Computed values

Within ωB97X, Mg₄ZnCdO₆ in C2 is found to have a mean atomic volume of 10.3 A^3/atom.

A Ta_Nb center in NbPt₅Pd₂ in I4/mmm (on 1 of 5 sublattice sites) was studied in r2SCAN+D3(BJ), where its near-Fermi-level density of states (DOS, window half-width ≈ 0.4 eV) equals 0.798 states/eV per atom.

Within LDA, a 2D sheet of ZrSe₂ in P6₃mc (number of layers: 1) is found to have a VBM depth below vacuum of 5.66 eV. Experimentally, ZrSe2 (P-3m1) has an ionisation energy of 6.12 eV (single crystal, (001) face, photoemission).

A Cr_W⁰ center in WCrMn₄ in F-43m (calculated in a cell of 24 atoms) was studied in r2SCAN, where its average outward displacement of the defect's nearest neighbors equals -0.032 Å and its maximum host-atom displacement equals 0.039 Å.

Within r2SCAN, RuCo₂Cu in P4/mmm is found to have a cell parameter a of 3.622 Å and a c lattice constant of 3.698 Å.

Within MGGAC, the (010) face of TaSn₂ in Fddd (thickness t = 9.8 Å) is found to have a vacuum work function of 4.17 eV.

Within r2SCAN, a (110)-oriented film of MgCu₅ (t_film ≈ 10 Å, surface ∥ parent {311}_cubic) is found to have a vacuum work function of 4.45 eV.

Fe6Co2PtNi in P4mm was studied in PET-OMat-S (machine-learned potential), where its bulk elastic modulus equals 169 GPa.

The (100) face of RuIn₃ in P4₂/mnm (thickness t = 17.5 Å) was studied in r2SCAN, where its surface formation energy equals 1.54 J m-2.

Pt2Ni3 in I4/mmm was studied in PET-OMat-S (machine-learned potential), where its E_f equals -0.02 eV atom⁻¹.

Within r2SCAN, the (11-20) face of GaAl₃P₂As₂ in P3m1 (thickness t = 3.9 Å) is found to have a surface formation energy of 0.69 J m-2.

Within rev-vdW-DF2, a sheet of Ga2TeS in P-3m1 (1 layer) (remark: doubtful) is found to have a VBM depth below vacuum of 4.97 eV.

Within PBEsol, Pt₃Ir₂Co in Cmmm is found to have a mean atomic volume of 14.0 A^3/atom.

Within LAK, the (11-20) surface of NaIrS2 in P-3m1 (9.1 Å film) is found to have a theoretical energy gap of 0.56 eV.

Ga₄Se₃S in Pmc2₁ was studied in PET-OMat-S+D3(BJ) (machine-learned potential), where its mean atomic volume equals 23.8 A^3/atom.

Within MS0, Ba₂Pt₂Au₂BiAsSb₂ in Pm is found to have a mean atomic volume of 24.4 A^3/atom.

Within PBEsol, a V_Fe⁰ center in Yb₂FeS₄ in Fd-3m (28 atoms per supercell, pure elements as reference) (remark: doubtful) is found to have an E_form of 2.46 eV.

Ag3Pd2Sn in C2 was studied in r2SCAN, where its bulk elastic modulus equals 121 GPa.

Within r2SCAN, Cd substituting for Al in GaAlPAs in Pmm2 (1 in 8) is found to have a theoretical widest gap in the density of states around E_F of 1.426 eV and a theoretical E_LUMO − E_HOMO of 0.000 eV.

Within HSEsol, InFeB₂O₆ in R-3 (remark: not the ground state) is found to have a theoretical widest gap in the density of states around E_F of 3.564 eV, a theoretical E_LUMO − E_HOMO of 3.564 eV and a max. atomic spin moment m_s of 4.276 Bohr magnetons.

Within PBEsol, a Mg_In center in RuIn₂ in P4/mmm (on 1 of 16 sublattice sites) is found to have a substitutional energy of -0.09 eV.

Within HSE06, TiTaNbMo₆ in Fmm2 is found to have a theoretical energy gap of 0.00 eV.

A neutral Y vacancy in Y2Au2In in P4/mbm (30-atom cell) was studied in PBEsol, where its near-Fermi-level density of states (DOS, window half-width ≈ 0.4 eV) equals 0.617 states/eV per atom.

Within LDA, a 2D sheet of Ti₂PSe₂ in R-3m (number of layers: 1) is found to have a near-Fermi-level density of states (DOS, window half-width ≈ 0.2 eV) of 0.411 states/eV per atom.

The (100) face of Cs₂VF₄ in I4/mmm (thickness t = 6.3 Å) was studied in HSE06 (remark: not the ground state), where its surface formation energy equals 0.37 J m-2.

The (11-20) face of KLi₂AcBi₂ in P-3m1 (thickness t = 4.9 Å) was studied in HSEsol, where its electron affinity (EA) equals 2.31 eV.

TiWMoAl in F-43m was studied in EAM (force field), where its Voigt–Reuss–Hill shear modulus equals 55.73 GPa, its modulus of elasticity (Hill average) equals 149.9 GPa, its elastic tensor component C11 equals 207.5 GPa, its elastic tensor component C12 equals 137.2 GPa, its elastic tensor component C44 equals 75.94 GPa and its Poisson's ratio from the Hill-averaged bulk and shear moduli equals 0.344.

CsHg₂TlSe₄ in I222 was studied in PBEsol (remark: doubtful), where its hole effective mass (harmonic mean over directions) equals 1.091 m_e.

Pb substituting for Ag in AgBi2O3F in P21/m (1 in 4) was studied in MACE-MPA-0 (machine-learned potential), where its substitutional energy equals -0.64 eV.

An In_Pt center (site 2 of 2) in SnPt₄S₁₀ in P-1 (on 1 of 8 sublattice sites) was studied in N12 (remark: doubtful: it includes the strain energy of another functional's geometry), where its substitutional energy equals 0.84 eV.

In substituting for Al (6-fold site) in Al2SiO5 in Pnnm (1 in 8) was studied in mBEEF (remark: doubtful: it includes the strain energy of another functional's geometry), where its substitutional energy equals 4.67 eV.

Within rMS-RPBEl, a Ge_Al center in Hf₃AlN₂ in P6₃/mmc (on 1 of 8 sublattice sites) (remark: doubtful: it includes the strain energy of another functional's geometry) is found to have a substitutional energy of -0.37 eV.